Calculated properties

[HSE06] elpasolite Cs2NaYCl6: calculated direct band gap = 6.51 eV
[HSE06] Na2LiBP2 [P21/c, monoclinic]: calculated direct band gap = 2.47 eV
[HSE06] gamma′-GaSe: calculated direct band gap = 2.10 eV, ρ_calc = 4.46 g/cm3, energy relative to competing phases = -109 meV/atom [lab value: GaSe (hexagonal layered): smallest direct gap 2.2 eV; GaSe (hexagonal): density 5.03 g/cm³ (300 K)]
[HSE06] Tl3AlF6 [Fm-3m]: calculated direct band gap = 4.82 eV, ρ_calc = 6.94 g/cm3, energy relative to competing phases = 19 meV/atom
[HSE06] LiSrSb [Pnma, orthorhombic]: calculated direct band gap = 1.19 eV, ρ_calc = 4.38 g/cm3, energy relative to competing phases = -80 meV/atom
[HSE06] KLiTiO3 [Cmcm, orthorhombic]: calculated direct band gap = 5.37 eV, ρ_calc = 3.12 g/cm3, energy relative to competing phases = 2 meV/atom
[HSE06] PbHg2Br3Cl3 [R3]: calculated direct band gap = 3.45 eV
[HSE06] Sn3Se2Br2 [R-3m, rhombohedral]: calculated direct band gap = 0.68 eV
[HSE06] cubic CsHgCl3 [Pm-3m, cubic]: calculated direct band gap = 2.01 eV
[r2SCAN] CuP2 [P21/c, monoclinic]: calculated direct band gap = 1.01 eV
[HSE06] AgHoTe2 [P-421m, tetragonal] (remark: 4f levels left out): calculated direct band gap = 1.44 eV
[HSE06] CsB(OH)4·2H2O [P-421c, tetragonal]: calculated direct band gap = 6.98 eV
[r2SCAN] Be(OH)F [Pna21, orthorhombic]: calculated direct band gap = 7.58 eV
[HSE06] NaBi3O4Br2 [Amm2, orthorhombic]: calculated direct band gap = 3.83 eV
[r2SCAN+rVV10] Ba2Ca2Sb2Te [P212121]: calculated direct band gap = 1.58 eV
[r2SCAN+rVV10] demicheleite-(I) (BiSI): calculated direct band gap = 2.09 eV [lab value: smallest direct gap 1.63 eV (room-temperature photoluminescence peak)]